Formula  Symmetry  System  experiment  Theory  Remark  Result
Ti3MoAl2  P-3m1  -  -  linear response in r2SCAN  -  λe-ph 0.17
Ag2HfF7  C2/c  -  -  r²SCAN  -  ΔEf -2.7 eV per atom
CaGd2Te4  P2/m  -  -  HSE  -  theoretical smallest valence-to-conduction band separation at the same k-point 1.29 eV; theoretical electronic band gap Eg with SOC included 1.03 eV
SrGaP  Cmcm  -  -  r²SCAN  -  density 4.22 g/cm³; ΔE vs. competing phases 60 meV per atom; cohesive energy of the solid 3.57 eV per atom; total DOS at the Fermi energy 0.05 per eV per atom
TiGe2  Cmcm  (010) surface  -  r²SCAN  -  specific surface energy 1.3 J m⁻²
Hf6ON  R-3  -  -  r²SCAN  without scattering by electrons; metallic, and in good metals electrons carry most of the heat; the lattice part leaves out scattering by electrons, so may be too high  BTE-calculated LTC along the a axis at 300 K using r2SCAN 13.11 W/m-K; component of the lattice thermal conductivity tensor along b at 300 K (DFT-r2SCAN, BTE) 13.11 W/m-K; lattice thermal conductivity along [001] at 300 K obtained by solving the BTE with r2SCAN force constants 15.33 W/m-K; isotope-pure κph at T = 300 K, averaged over directions (BTE, r2SCAN) 14.36 W/m-K; largest eigenvalue of κ_lat (r2SCAN, phonon BTE, T = 300 K) 15.33 W/m-K
chalcopyrite LISe  -  -  LiInSe2 (Pna21): band gap = 2.8 eV (295 K, optical absorption)  evGW0 from r2SCAN  -  evGW0 direct band gap 3.26 eV
SnB4S7  Pmn21  -  -  r2SCAN+rVV10  -  theoretical smallest valence-to-conduction band separation at the same k-point 2.64 eV
In2Si2O7  C2/m  temperature: 500  -  Boltzmann equation in r2SCAN  -  κl,avg (500 K, phonon BTE, r2SCAN) 5.29 W/m-K; smallest principal value of the lattice thermal conductivity tensor at 500 K from the Boltzmann transport equation with r²SCAN 4.63 W/m-K; ratio of κL in the most conductive direction to that in the least conductive at 500 K (Boltzmann transport, r²SCAN) 1.29; mean relative phonon linewidth at 500 K (BTE, r2SCAN) 3.06 %; off-diagonal fraction κOD/κL at 500 K (BTE, r2SCAN) 7.88 %
Sc2ZnSi2  C2/m  -  -  r²SCAN  -  total magnetic moment per atom 0.0 Bohr magnetons per atom
auricupride (Cu3Au)  -  -  -  r²SCAN  -  transport spin polarization (negative if minority spins dominate) 0.00 %; lowest intraband plasma frequency over all polarization directions 7.58 eV; plasma frequency maximized over polarization directions 7.58 eV; ρλ 9.4 10⁻¹⁶ Ω m²; minimum ρλ over the transport axes 9.4 10⁻¹⁶ Ω m²; highest ρλ among the transport axes 9.4 10⁻¹⁶ Ω m²
Sr5Ge2Bi  I4/mcm  -  -  GGA-PBEsol  -  density 4.95 g/cm³; ΔE vs. competing phases -12 meV per atom; total DOS at the Fermi energy 0.35 per eV per atom
Nb6Co7 mu phase  -  -  -  r²SCAN  the magnetic order is undecided  total magnetic moment per atom 0.0 Bohr magnetons per atom
Hf2BC  Cmcm  -  -  r²SCAN  -  total magnetic moment per atom 0.0 Bohr magnetons per atom
ScTa3O9  P21/m  -  -  r²SCAN  -  largest eigenvalue of κ_lat (r2SCAN, phonon BTE, T = 300 K) 5.09 W/m-K
ZrNb2C3  P-3m1  (10-12) surface  -  r²SCAN  -  specific surface energy 1.6 J m⁻²
ScV2O6  Cm  -  -  r2SCANh  -  mean atomic volume 11 Å3/atom
ordered ZnSe0.8S0.2  R3m  -  -  r2SCAN+rVV10  -  largest eigenvalue of κ_lat (r2SCAN, phonon BTE, T = 300 K) 15.99 W/m-K; increase in lattice thermal conductivity on isotopic purification at 300 K (dispersion-corrected r2SCAN) 4.1 %
Ba3GaGe3  Imm2  -  -  r²SCAN  -  superconducting gap variation over the Fermi surface (r2SCAN) 79 %; clean-limit coherence length (r2SCAN) 174 nm; London magnetic penetration depth of the defect-free crystal 101 nm; twice the first moment of the Eliashberg function α²F(ω) in r2SCAN 70 meV²; logarithmic average phonon frequency ω_log in r2SCAN 7.9 meV
ZrTaO4  C2/m  -  -  HSE  -  theoretical bandgap 1.1 eV
kesterite Cu2ZnSiTe4  -  temperature: 300  -  r²SCAN  -  lattice thermal conductivity along [001] at 300 K obtained by solving the BTE with r2SCAN force constants 7.82 W/m-K
Na2PdO2  Immm  -  -  derived from AMSET without the carriers' screening of phonons (r2SCAN's bands fitted to HSE06's, with spin-orbit coupling), and from the phonons' Boltzmann equation (r2SCAN)  -  p-type zT_max at 600 K with κ_lat extrapolated from 300 K 0.0345
calcium scandate (CaSc2O4)  Fd-3m  -  -  r²SCAN  -  G 52 GPa; Young's modulus E 139 GPa
(211)-oriented ScHf3N surface  Pmn21  -  -  r²SCAN  -  specific surface energy 1.9 J m⁻²
NbI2Cl2  Immm  -  -  r2SCAN+rVV10  -  largest eigenvalue of κ_lat (r2SCAN, phonon BTE, T = 300 K) 4.14 W/m-K
Y4C2Cl5  Immm  -  -  r²SCAN  -  TDDFT reflectance at 58.4 nm 7.4 %; TDDFT reflectance at 30.4 nm 1.45 %; 1/α at 58.4 nm (TDDFT) 11.5 nm; 1/α at 30.4 nm (TDDFT) 24.7 nm
Mg5CdO6  P-3m1  temperature: 900, bands: hse06, carriers: electrons, doping: 19  -  perturbation theory (r2SCAN)  -  electronic dielectric constant supplied to AMSET 3.4
LiAsF6·H2O  Imma  -  -  HSE  -  theoretical smallest valence-to-conduction band separation at the same k-point 7.08 eV
Li2PtIn  F-43m  -  -  r2SCAN+rVV10  -  mean atomic volume 16 Å3/atom
NiSi3P4  I-42m  -  volume = 17.22 Å³/atom (diffraction)  r2SCAN+rVV10  -  mean atomic volume 17 Å3/atom
Ti10O13  C2/m  -  -  r2SCAN+DMFT at 600 K with no U on the anions  -  DMFT optical spectral weight below 0.5 eV relative to band theory 88 %; T_vis of a 10 nm metal film from DMFT 61 %; share of incident solar energy absorbed by a flat surface in DMFT 30.2 %; α(5000 nm) from DMFT 38.9 per μm; reflectivity at 5000 nm (DMFT) 86 %; PM-phase bandgap Eg in the DMFT calculation of optical spectra 0.0 eV
AsTeSe2  P1  -  -  rev-vdW-DF2  -  density 5.02 g/cm³; ΔE vs. competing phases 99 meV per atom